According to PBEsol, Ba1 Co2 La1 O6 (space group P4/mmm, #123) (+1% (001) biaxial strain) (remark: doubtful) has a largest spin moment on one atom of 1.711 μB. At the PBEsol level, rutile-type MnF2 shows a largest spin moment on one atom of 4.517 μB. Measurements on it find an ordered moment of 5.12 μB (for Mn, neutron powder diffraction).